C2 Ti1 W1 (space group R3m, no. 160) by PBEsol => average volume per atom 10.1 Å^3/atom
Al4 As4 Ga1 In1 P2 (space group Cm, no. 8), (100)-plane biaxial strain: +3% by AM05 => average volume per atom 23.9 Å^3/atom
RbKCsRhH6 (space group P3m1) by r²SCAN+D3(BJ)-ATM+SOC => average volume per atom 22.3 Å^3/atom
Al2Ir (space group Pmmm) by r2SCAN => average volume per atom 14.2 Å^3/atom
ordered Cd0.5Mg0.5S0.75Se0.25 (space group Pmm2, no. 25), under 2 GPa pressure by PBEsol => average volume per atom 23.6 Å^3/atom
Al1 Mg3 (space group Fm-3m, no. 225) by revTPSS => average volume per atom 20.5 Å^3/atom
S3 Se3 Sn2 Ti1 (space group P3m1, no. 156), under 1 GPa pressure by LDA => average volume per atom 21.2 Å^3/atom
ordered In0.5Al0.5N (space group P3m1, no. 156), under 7.5 GPa pressure by PBEsol => average volume per atom 12.3 Å^3/atom
Ca1 Cl6 Ge1 Na2 (space group R3, no. 146), under 0.5 GPa pressure by LDA => average volume per atom 23.5 Å^3/atom
Sn1 Zr2 (space group I4/mcm, no. 140) by HISS => average volume per atom 22.6 Å^3/atom
V3Al (space group Pm-3n), +1.5% uniaxial strain along [110] by mBEEF (remark: doubtful: the cell isn't fully relaxed) => average volume per atom 13.5 Å^3/atom
ordered Hg0.4Zn0.6S0.4Te0.6 (space group R3m, no. 160) by optB88-vdW => average volume per atom 27.6 Å^3/atom
Rh2Cu3 (space group R-3m), +0.5% biaxial strain in the (0001) plane by HSE06 => average volume per atom 12.8 Å^3/atom
ScPt2In (space group I-4m2) by HSE06 => average volume per atom 17.3 Å^3/atom
Ge1 Se2 (space group Fdd2, no. 43) by r2SCAN => average volume per atom 28.2 Å^3/atom
cubic CsCdCl3 (space group Pm-3m, no. 221), (001)-plane biaxial strain: +4.5% by r2SCAN => average volume per atom 30.9 Å^3/atom; vs experimental value: unstrained CsCdCl3 (Pm-3m): volume = 28.12 Å³/atom (diffraction)
Na2PtO2 (space group P-3m1) by r2SCAN => average volume per atom 16.4 Å^3/atom; vs experimental value: Na2PtO2 (Immm): volume = 13.71 Å³/atom (diffraction)
La2 Ni2 P1 Si1 (space group P-6m2, no. 187) by HSE06 => average volume per atom 19.8 Å^3/atom
B6 Mo1 V2 (space group P6/mmm, no. 191) by WC => average volume per atom 8.1 Å^3/atom
Al1 Cu1 Ga2 La1 (space group Fmm2, no. 42) by HSE06 => average volume per atom 19.4 Å^3/atom
Cd3ZnSe3Te (space group Cm), -1.5% uniaxial strain along [100] by PBEsol => average volume per atom 27.9 Å^3/atom
Pt1 V4 Zn1 (space group P4/mmm, no. 123) by HSE06 => average volume per atom 13.7 Å^3/atom
anatase TiO2 (space group I4_1/amd, no. 141) by r2SCAN => average volume per atom 11.5 Å^3/atom; vs experimental value: volume = 11.36 Å³/atom (diffraction)
ordered Zr0.5Ti0.5Ge0.5Si1.5 (space group C2, no. 5) by HSE06 => average volume per atom 15.6 Å^3/atom